DFT results

Formula	Space group	Case	Method	Remark	Result	measured
TaTi2Si2	P4/mbm	-	r2SCAN meta-GGA	-	mean energy of a set of vacancies 3.02 eV	-
Zn8MgGeF20	Cm	-	HSE06 hybrid DFT	-	formation energy -2.55 eV per atom	-
CrVTi2Si8	P3221	-	r2SCAN meta-GGA	-	density 4.52 g/cm³; energy above competing phases 46 meV/atom; cohesive energy 4.97 eV/atom; states at Fermi level 0.33 per eV per atom	-
Al2Mg2LiPTe4	P21	-	DD-r2SCANH with spin-orbit coupling	-	excess of the least direct gap over the band gap by DD-r2SCANH 0.20 eV	-
PaCsS3	Pm-3m	-	HSE06 hybrid DFT	-	calculated least direct gap 2.09 eV	-
K2ReO4	I4/mmm	double counting: following, kelvin: 600	r2SCAN+DMFT at 600 K	-	magnetic ions' share of the states at the poorer edge of the gap by DMFT, taken as 0 if there is no gap or a wide band sets it 0.00 %	-
SnTiAg4S6	P3	-	r2SCAN+rVV10	-	formation energy -0.54 eV per atom	-
OsLa3	Pnma	-	r2SCAN meta-GGA	-	calculated band gap 0.00 eV	-
CoLaO3	I4/mcm	-	r2SCAN+U	-	density 7.42 g/cm³	CoLaO3 (R-3c): density 7280 kg/m³ (298 K, theoretical density from lattice constants)
NiCu8Ca7O16	Fmm2	-	HSE06 hybrid DFT	-	calculated band gap 2.47 eV	-
C15 Al2Y	-	-	DFT (PBEsol)	-	shear modulus 65 GPa; Young's modulus 156 GPa	-
Cd2AgTlSe4	I-4	-	HSE06 hybrid DFT	-	calculated band gap 0.57 eV	-
Na3GeTe3	P21/c	-	r2SCAN+rVV10	-	density 4.00 g/cm³; energy above competing phases 11 meV/atom; cohesive energy 2.92 eV/atom	Na3GeTe3 (monoclinic): density 3.91 g/cm³ (X-ray density)
Al2TbSi2	P-3m1	-	r2SCAN meta-GGA	-	bulk modulus 84 GPa	-
InY3Se6	Pnnm	-	r2SCAN meta-GGA	-	magnetic moment 0.00 μB per atom	-
CuMgO3H3	P212121	-	r2SCAN+U+rVV10	-	density 3.34 g/cm³; energy above competing phases 35 meV/atom	-
Be2Ca3As2S2	R-3m	-	r2SCAN+rVV10	-	volume 19.8 Å³ per atom	-
Al5Si18C20PN4	Pm	(001) surface	r2SCAN meta-GGA	may be polar	surface energy 3.50 J/m²	-
Fr5SbTe4	P1	-	r2SCAN+D4	-	bulk modulus 6 GPa	-
InAlO3	R-3	-	G0W0@r2SCAN (with r2SCAN's spin-orbit coupling added)	-	calculated least direct gap by G0W0 with spin-orbit coupling 5.30 eV; calculated excess of the least direct gap over the band gap by G0W0 with spin-orbit coupling 0.21 eV	-
Fe2Ba2O5	P63/mmc	-	r2SCAN+U	-	largest atomic moment 3.94 μB; magnetisation 0.00 T; lead of parallel spins over the best other order -292 meV per magnetic atom	BaFeO2.5 (monoclinic vacancy-ordered perovskite, P21/c): ordered moment 4.2 μB (for Fe, 300 K, neutron powder diffraction)
Sc3Nb2C4	R-3m	-	r2SCAN meta-GGA	-	bulk modulus 163 GPa	-
rhombohedral perovskite AlLaO3	-	-	r2SCAN meta-GGA	-	hole self-trapping energy 0.35 eV; depth of the self-trapped hole's level 1.15 eV	-
PaOF3	R-3c	(11-20) facet	r2SCAN+rVV10	-	ionization energy 9.32 eV	-